Within LAK, ZrSSe [P3m1] is found to have a calculated smallest direct gap of 1.643 eV.

Within LDA, SbScSe2Te [R3m] is found to have a calculated smallest direct gap of 0.595 eV.

Within rSCAN, a (100)-oriented surface of MgHg2SeTe2 [I-4m2] (film thickness 4.6 Å) is found to have a calculated smallest direct gap of 1.458 eV.

Within PW91, a thin film exposing the (110) face of Mg2Si (around 11 Å in thickness) is found to have a calculated smallest direct gap of 0.439 eV.

A (100)-oriented surface of CdBaSbF [P4/nmm] (film thickness 6.8 Å) was studied in HSE06@PBE, where its calculated smallest direct gap equals 0.965 eV.

In experiments on bulk MgGeO3 (Pbca), the optical gap is 5.68 eV (polycrystal, 295 K, diffuse reflectance). Within PBEsol, the (0001) surface of ilmenite-type MgGeO3 [R-3] (18.3 Å film) is found to have a calculated smallest direct gap of 3.942 eV.

Within PBEsol, a (001)-oriented surface of α-cristobalite-like CO2 [P41212] (film thickness 5.6 Å) is found to have a calculated smallest direct gap of 5.509 eV.

Al5NP4 [Imm2] was studied in LDA, where its calculated smallest direct gap equals 0.519 eV.

A (110)-oriented surface of Cu3AgO2 [Cmce] (film thickness 8.7 Å) was studied in LDA, where its calculated smallest direct gap equals 0.216 eV.

Measurements on bulk GeO2 (hexagonal, quartz type, P3121) find a band gap of 6.6 eV. A (0001)-oriented surface of alpha-quartz GeO2 (film thickness 7.6 Å) was studied in TPSS, where its calculated smallest direct gap equals 3.150 eV.

Experiment gives GaAgSSe (alloy, I-42d) a band gap of 2.33 eV (nanostructure, UV-vis absorption edge extrapolation). A (010)-oriented surface of GaAgSSe [Cc] (film thickness 8.2 Å) was studied in PBEsol, where its calculated smallest direct gap equals 1.563 eV.

Measurements on bulk CdS (P63mc) find a band gap of 2.4 eV (295 K). Within PBE0@PBE, the (11-20) surface of wurtzite CdS [P63mc] (4.2 Å film) is found to have a calculated smallest direct gap of 3.977 eV.